WO2 in P21/c by GGA-PBE => mean atomic volume 10.3 Å³ per atom; vs experimental value: volume 11.09 Å³/atom (diffraction)
trigonal AgAlS2 in P3m1, uniaxial [1-100] strain of +2% by AM05 => mean atomic volume 18.1 Å³ per atom; vs experimental value: unstrained AgAlS2 (P3m1): volume 18.14 Å³/atom (diffraction)
Sr2PbTi3O9 in P4/mmm, +1% biaxial strain in the (001) plane by PET-MAD-S 1.6 (machine-learned potential) => mean atomic volume 12.1 Å³ per atom
moncheite (PtTe2) by GGA-PBEsol => mean atomic volume 24.2 Å³ per atom; vs experimental value: volume 24.43 Å³/atom (diffraction)
Cd3In in Immm, +1.6% uniaxial strain along [100] by GGA-PBEsol => mean atomic volume 22.7 Å³ per atom
B8N7P in Cm by GGA-PBE => mean atomic volume 6.6 Å³ per atom
zinc blende CdTe, uniaxial [111] strain of +1.2% by r²SCAN => mean atomic volume 35.4 Å³ per atom; vs experimental value: unstrained CdTe (F-43m): volume 34.01 Å³/atom (diffraction)
WZ AlAs, (0001)-plane biaxial strain: -3% by GFN1-xTB (tight binding) => mean atomic volume 20.8 Å³ per atom; vs experimental value: unstrained AlAs (F-43m): volume 22.67 Å³/atom (diffraction)
rhombohedral HTaS3 in R3m, at 2 GPa by r²SCAN => mean atomic volume 21.7 Å³ per atom
Pt2Ge in P63/mmc by GGA-PBEsol => mean atomic volume 15.3 Å³ per atom
monoclinic Ru2CuAl6 in C2/m by r²SCAN => mean atomic volume 13.8 Å³ per atom
hexagonal WMoS4 in P-6m2, (0001)-plane biaxial strain: +3% by DFT-LDA => mean atomic volume 17.8 Å³ per atom
wurtzite SiGe, (11-20)-plane biaxial strain: +2.4% by PET-OMAD-S (machine-learned potential) => mean atomic volume 22.0 Å³ per atom
rhombohedral TiMoC in R3m by MACE-MPA-0 (machine-learned potential) => mean atomic volume 12.5 Å³ per atom
alpha-Bi2O3 in P2_1/c, (010)-plane biaxial strain: -1.5% by CHGNet 0.3.0+D3(BJ) (machine-learned potential) (remark: doubtful: it relaxed to a cell whose proportions differ from the given one's by over 8%) => mean atomic volume 15.9 Å³ per atom; vs experimental value: unstrained Bi2O3 (P21/c): volume 16.47 Å³/atom (diffraction)
ilmenite-type CaSnO3, at 6 GPa by GGA-PBEsol => mean atomic volume 12.8 Å³ per atom; vs experimental value: CaSnO3 (R-3) at ambient pressure: volume 13.29 Å³/atom (diffraction)